DFT results

| formula | symmetry | functional | result | measured |
|---|---|---|---|---|
| monoclinic K2ThS3 | C2/m | hybrid DFT (HSE06) | theoretical energy gap 3.96 eV | - |
| Si: the Si(001) surface with 1 N and 3 O added, structure 7838c1 | - | Our DFT code (PBEsol) | energy relative to the initial configuration -0.50 eV | - |
| Ba3Si4H2 | R-3m | r2SCAN+rVV10 | theoretical energy gap 0.00 eV | - |
| MoAlB MAB phase | Cmcm | DFT (r2SCAN) | V/N 11.6 Å3/atom | volume = 11.61 Å³/atom (diffraction) |
| alpha-Zr2N2S | - | r2SCAN+rVV10 | V/N 14.5 Å3/atom | volume = 14.43 Å³/atom (diffraction) |
| BaThO3 | Pnma | r2SCAN+rVV10 | V/N 18.1 Å3/atom | BaThO3 (Pm-3m): volume = 17.98 Å³/atom (diffraction) |
| F–Si(O)–O–Si–H surface dimer | - | Quantum ESPRESSO (PBE, equivalent core) | O 1s XPS peak shift -0.40 eV; Si 2p core-level shift of the left atom 2.45 eV; 2p core-level shift (CLS) of the right-hand silicon atom 1.18 eV | - |
| orthorhombic UMgAl3 | Cmmm | DFT (r2SCAN) | V/N 20.2 Å3/atom | - |